DFT results

At the PET-OMAD-S (machine-learned potential) level, hexagonal antimony trioxide in P6_3mc shows a volume per atom of 13.7 Å3/atom. As measured, Sb2O3 (Fd-3m) has a volume of 17.34 Å³/atom (diffraction).

According to DFT (PBEsol), MnAg6Pt2 in Immm (spins ferromagnetic) has a volume per atom of 15.9 Å3/atom.

At the DFT (PBEsol) level, CuGe2P3 in Imm2 shows a volume per atom of 19.0 Å3/atom.

According to PET-MAD-S 1.6 (machine-learned potential), LiScPdGe in P-43m has a volume per atom of 16.3 Å3/atom.

According to r2SCAN meta-GGA, Hg2SnS2Te in I4/mmm (at 4.5 GPa) has a volume per atom of 23.4 Å3/atom.

At the r2SCAN meta-GGA level, orthorhombic Cd1 Hg4 Se1 Te4 in Imm2 (-2% (001) biaxial strain) shows a volume per atom of 33.7 Å3/atom.

According to PET-OMat-S (machine-learned potential), rhombohedral Cr1 Ti3 Zr2 in R-3m has a volume per atom of 18.2 Å3/atom.

At the Hartree-Fock level, orthorhombic Ca1 Mg1 O10 Ti4 in Amm2 shows a volume per atom of 14.1 Å3/atom.

At the WC level, hexagonal Cu1 Na1 Se1 in P6_3/mmc shows a volume per atom of 20.1 Å3/atom. When Cu1 Na1 Se1 (P4/nmm) is measured, the volume is 19.11 Å³/atom (diffraction).

According to SevenNet-0 (machine-learned potential), orthorhombic Al4 As4 Ga1 N1 in Imm2 has a volume per atom of 20.6 Å3/atom.

At the PET-OMAD-S (machine-learned potential) level, tetragonal Ir2 Si2 Sr1 in I4/mmm (-1.5% axial strain in the [100] direction) shows a volume per atom of 17.4 Å3/atom.

According to PET-OMAD-S+D3(BJ) (machine-learned potential), rhombohedral C1 S14 in R-3m (+1.5% (0001) biaxial strain) has a volume per atom of 23.0 Å3/atom. As measured, unstrained C1 S14 (R-3m) has a volume of 25.30 Å³/atom (diffraction).

At the r2SCAN meta-GGA level, NiLu2S4 in Fd-3m (remark: not the ground state) shows a volume per atom of 21.7 Å3/atom.

At the r2SCAN+D3(BJ) level, orthorhombic Nb3 S8 Ta1 in Imm2 (at 3 GPa) shows a volume per atom of 18.1 Å3/atom.

According to DFT (PBEsol), orthorhombic Ge6 Mo1 Ti2 in C222 (+0.5% (001) biaxial strain) has a volume per atom of 15.3 Å3/atom.

At the MACE-MPA-0 (machine-learned potential) level, orthorhombic Co1 Fe3 Ni2 Pt2 in Pmmm (+0.75% axial strain in the [100] direction) shows a volume per atom of 12.8 Å3/atom.

At the PET-MAD-S 1.6 (machine-learned potential) level, Cs2PdF3Br in Amm2 shows a volume per atom of 25.8 Å3/atom.

According to DFT-LDA, orthorhombic carbon disulfide in Cmce (at 4 GPa) has a volume per atom of 18.1 Å3/atom.

According to HSE06 hybrid DFT, tetragonal Hf4 Ni1 Sb1 in P4/mcc has a volume per atom of 20.2 Å3/atom.

According to DFT (PBEsol), orthorhombic Ca1 Cr1 Mg2 Se4 in Fmmm (remark: not the ground state; doubtful: it relaxed to a cell whose proportions differ from the given one's by over 8%) has a volume per atom of 21.0 Å3/atom.

According to rev-vdW-DF2, monoclinic Mo2 Pt1 Te8 V1 in P2/m has a volume per atom of 25.9 Å3/atom.

According to r2SCAN+rVV10, orthorhombic Ba2 H1 O3 V1 in Immm (at 6 GPa) has a volume per atom of 14.0 Å3/atom.

At the DFT (PBEsol) level, orthorhombic Hg3 Se4 Zn1 in Amm2 shows a volume per atom of 27.3 Å3/atom.

At the PET-OMat-S (machine-learned potential) level, rhombohedral C1 Ge6 Si3 in R3m (+1% axial strain in the [0001] direction) shows a volume per atom of 20.5 Å3/atom.

According to PET-MAD-S 1.6 (machine-learned potential), trigonal Al3 As4 Ga3 P2 in P3m1 has a volume per atom of 22.0 Å3/atom.

According to DFT (PBEsol), trigonal Co2 Mo3 Ni1 Si3 in P3m1 (+1% axial strain in the [1-100] direction) has a volume per atom of 14.0 Å3/atom.

At the MACE-MPA-0 (machine-learned potential) level, Ga4N2PAs in Cm shows a volume per atom of 16.7 Å3/atom.

At the DFT (PBEsol) level, SrIr3Al2 in P6/mmm shows a volume per atom of 17.4 Å3/atom.

According to HSE06 hybrid DFT, trigonal Cd1 Mg1 S2 in P3m1 (-1% (10-10) biaxial strain) has a volume per atom of 23.9 Å3/atom.

According to SevenNet-0 (machine-learned potential), cubic Li7 Zn1 in Fm-3m has a volume per atom of 18.1 Å3/atom.

At the HSE06 hybrid DFT level, monoclinic F4 Ga1 H2 K3 in C2/m shows a volume per atom of 16.3 Å3/atom.

According to r2SCAN+D3(BJ), Pd2Te3 in R-3m has a volume per atom of 23.5 Å3/atom.